First-principles data

compound	symmetry	system	theory	remark	result	observed
rhombohedral zinc tin nitride	R3m, No. 160	-	r²SCAN	without LO-TO splitting	top optical phonon 642 cm-1	-
hexagonal WAsI	P-6m2, No. 187	at 2 GPa	PBE+D3(BJ)	-	density of states at the Fermi level 0.758 states/eV per atom	-
Pt2Mo-type VNi2	Immm, No. 71	-1% uniaxial strain along [010]	GGA-PBEsol	-	lattice constant a 2.504 Å; lattice constant b 3.487 Å; lattice constant c 7.530 Å; density 8.502 g/cm³; mean distance to the nearest neighbour 2.483 Å; shortest distance from Ni to its first shell of neighbours 2.480 Å	VNi2 (Immm): a = 2.559, b = 3.549, c = 7.641 Å (diffraction, on the paper's own axes)
orthorhombic Li3PbC2	Imm2, No. 44	-	GGA-PBE	-	density of states within about 0.4 eV of the Fermi level 0.246 states/eV per atom	-
TiVS4	P-3m1	-	DFT-LDA	doubtful: it includes the strain energy of another functional's geometry	energy of formation -1.3 eV/atom	-
tetragonal CuZn	P4/mmm, No. 123	-	DFT-LDA	-	density of states within about 0.2 eV of the Fermi level 0.250 states/eV per atom; mean Fermi velocity 13.38 10⁵ m/s	-
NiCuAl	Cm	-1.2% uniaxial strain along [001]	GGA-PBE	-	lattice constant a 10.85 Å; lattice constant b 2.721 Å; lattice constant c 5.140 Å; density 6.706 g/cm³; mean distance to the nearest neighbour 2.479 Å; shortest distance from Ni to its first shell of neighbours 2.452 Å	-
Ru	Fm-3m	-	r²SCAN	-	volume 14 Å³/atom	Ru (P63/mmc): volume 13.55 Å³/atom (diffraction)